Calculated properties

orthorhombic ZrVP [Pnma]
functional: DFT (PBE)
average volume per atom: 15.4 Å^3/atom
measured: volume 15.39 Å³/atom (diffraction)

rhombohedral ordered In0.75Ga0.25P0.75As0.25 [R3m], biaxially strained by +2% in the (0001) plane
functional: MACE-MPA-0+D3(BJ) (machine-learned potential)
average volume per atom: 25.9 Å^3/atom

orthorhombic ordered Si0.5Ge0.25Sn0.25 [Pmm2], biaxially strained by -2.4% in the (001) plane
functional: DFT (PBEsol)
average volume per atom: 23.7 Å^3/atom

rhombohedral GeSe [R3m]
functional: PET-MAD-S 1.6 (machine-learned potential)
remark: doubtful: it relaxed to a cell whose proportions differ from the given one's by over 8%
average volume per atom: 23.6 Å^3/atom
measured: GeSe (Pnma): volume 22.91 Å³/atom (diffraction)

tetragonal LaIrSi3 [I4mm]
functional: MACE-MPA-0 (machine-learned potential)
average volume per atom: 18.3 Å^3/atom
measured: volume 18.04 Å³/atom (diffraction)

orthorhombic TaIr3O8 [Cmmm], -0.75% [001] uniaxial strain
functional: SevenNet-l3i5 (machine-learned potential)
average volume per atom: 11.3 Å^3/atom

SnWS4 [P-6m2]
functional: PBE+D3(BJ)
average volume per atom: 19.5 Å^3/atom

rhombohedral Li6CSe [R-3m]
functional: AM05
average volume per atom: 12.2 Å^3/atom